Simulation summary

Y₂Ni₂Cu₃ (100) in #12, d_slab = 8.8 Å
functional: r2SCAN+rVV10
work function: 3.13 eV

wolframite-type MgWO4 in P2/c
functional: HLE17
calculated widest gap near the Fermi level: 3.354 eV
calculated gap between filled and empty levels: 3.354 eV
measured: optical gap = 4.17 eV (at an unstated temperature, by ultraviolet–visible spectroscopy, on a sample made by solid-state reaction)

Sr₂Pd₂SiGe₅ in #38
functional: r2SCAN
calculated band gap: 0.00 eV

Sn₃GeO₅ in #4, neutral Sn vacancy (VSn) (site 3 of 3), 36-atom cell, chemical potentials of the pure elements
functional: vdW-DF2
formation energy: 2.98 eV

NaSr₃TaO₆ in #167, neutral Sr vacancy (VSr), 44 atoms per supercell
functional: DSH
calculated widest gap near the Fermi level: 3.231 eV
calculated gap between filled and empty levels: 3.225 eV
net spin moment of the cell: 2 μB
largest spin moment on one atom: 0.810 μB

Ir₃CuAl₄ in #123, neutral Ir vacancy (VIr) (site 2 of 2), 32 atoms per supercell
functional: SOGGA
density of states within about 0.4 eV of the Fermi level: 0.236 states/eV per atom

NaIn₂BiI₆ in #146, Br substitutional on I (BrI) (site 1 of 2), 16.7% Br-doped
functional: LDA
calculated widest gap near the Fermi level: 1.604 eV
calculated gap between filled and empty levels: 1.604 eV

Y2Se3 in C2/c, (010) surface, 18.0 Å film
functional: WC
calculated smallest direct gap: 1.478 eV

MgC₂ in #136, Cl substitutional on Mg (ClMg), 1 of 16 replaced
functional: HSE06
calculated widest gap near the Fermi level: 1.717 eV
calculated gap between filled and empty levels: 1.354 eV
net spin moment of the cell: 1 μB
largest spin moment on one atom: 0.324 μB

RhPdO₂ delafossite, neutral O vacancy (VO), 28-atom cell, chemical potentials of the pure elements
functional: BEEF-vdW
remark: doubtful: it includes the strain energy of another functional's geometry
formation energy: 2.09 eV

Y6SiC2I6 in C2/m
functional: HSE06+D3(BJ)
calculated band gap: 1.00 eV

Nb₂Se, Sb substitutional on Nb (SbNb) (13-fold site) in a sheet, 1 of 16 replaced
functional: PBEsol
remark: doubtful
work function: 4.05 eV

La₂O₃ in #167
functional: PBEsol
volume: 17.2 Å³ per atom
measured: La2O3 (Ia-3): volume = 18.62 Å³/atom (diffraction)

Ag9Cu in C2/m
functional: PBEsol
calculated band gap: 0.00 eV

Ta6WMo in I4/mmm, (100) surface, 11.4 Å film
functional: r2SCAN+SOC
calculated band gap: 0.00 eV

W₃Ir in #223
functional: PET-OMat-S (machine-learned potential)
shear modulus (Hill average): 110.7 GPa
Young's modulus (Hill average): 294.6 GPa
elastic constant C11: 563.9 GPa
elastic constant C12: 152.2 GPa
elastic constant C44: 71.20 GPa
Poisson's ratio (Hill average): 0.330

W₅Mo₃ (110) in #123, d_slab = 6.7 Å
functional: r2SCAN+SOC
work function: 4.82 eV

YMoN3 in Ama2
functional: PBEsol
formation energy: -0.98 eV per atom

LaY₂Fe₉ in #166, neutral Y vacancy (VY), 36 atoms per supercell
functional: HISS
density of states within about 0.4 eV of the Fermi level: 0.430 states/eV per atom
spin polarisation near the Fermi level: -35.09 %
net spin moment of the cell: 63.71 μB
largest spin moment on one atom: 2.936 μB

Cs₂N₃Br (100) in #127, d_slab = 12.5 Å
functional: WC
electron affinity: 1.17 eV

Fe₇Co₂ (0001) in #164, d_slab = 21.8 Å
functional: r2SCAN+rVV10
surface energy: 3.43 J/m²

Co4InO8 in F-43m, Ni substituting for Co, 1 in 8
functional: r2SCAN
lattice constant a: 8.150 Å
mean distance from the doped site to its 6 nearest neighbours: 1.895 Å
change in volume per atom: 0.078 %

Ti₂CSb (101̄0) in #194, d_slab = 5.6 Å
functional: HSE06
calculated band gap: 0.00 eV

Al in I4/mmm
functional: HSE12
density of states within about 0.4 eV of the Fermi level: 0.327 states/eV per atom